Simulation summary

crystal, space group, case, method, remark, result, experiment
tetragonal Cu2Ga3Al3, #115, at p = 5 GPa, PBE, -, density of states within about 0.2 eV of the Fermi level 0.328 states/eV per atom, -
monoclinic Cd3Zn3SeTe5, #8, -, PBE, -, calculated smallest direct gap 0.390 eV, -
rhombohedral Ti4AlN5, #166, -, optB88-vdW, -, density of states within about 0.2 eV of the Fermi level 0.322 states/eV per atom, -
tetragonal WTeO6, #127, -, PBEsol, -, electron effective mass 0.44 electron masses, -
Bi2Te2Se, -, "two-dimensional structure, biaxial strain ε∥ = +1%", PBE, doubtful, electron affinity 5.0 eV, -
CaSbO3, Pm-3m, -, PBEsol, -, formation energy -1.9 eV per atom, -
orthorhombic SnW2O8, #65, -, CHGNet 0.3.0 (machine-learned potential), -, volume 12 Å³ per atom, -
ZrNbF6, Fm-3m, +1.5% biaxial strain in the (001) plane, PBE, -, "density of states within about 0.2 eV of the Fermi level 1.115 states/eV per atom; energy relative to the unstrained cell 6.585 meV/atom; mean in-plane stress, positive in tension 3.611 GPa", -
hexagonal InS, #194, -, PBE+D3(BJ), -, shear modulus (Hill average) 16.29 GPa; Young's modulus (Hill average) 41.37 GPa; elastic constant C11 74.15 GPa; elastic constant C12 24.75 GPa; elastic constant C13 13.41 GPa, -
orthorhombic NaLaTi2O6, #65, -, MACE-MPA-0 (machine-learned potential), -, formation energy -3.2 eV per atom, -
W2S3Se, -, "two-dimensional structure, +1% in-plane uniaxial strain perpendicular to the shortest lattice vector, other dimensions fixed", PBEsol, doubtful, electron affinity 3.6 eV, -
trigonal Ag4ClI3, #156, -, PBE+D3(BJ), -, volume 29 Å³ per atom, -
rhombohedral Cd2BiTaO6, #148, -3% isotropic strain within the (0001) plane, LAK, -, electron effective mass 0.52 electron masses, -
cubic Rb2WO4, #227, -, PBE, -, volume 21 Å³ per atom, Rb2WO4 (C2/m): volume 20.38 Å³/atom (diffraction)
rhombohedral BiSbS3, #160, -, MS2, doubtful: it includes the strain energy of another functional's geometry, formation energy -0.3 eV per atom, -
NaKNiF4, I4mm, -, HSE03, -, magnetic moment 0.3 μB per atom, -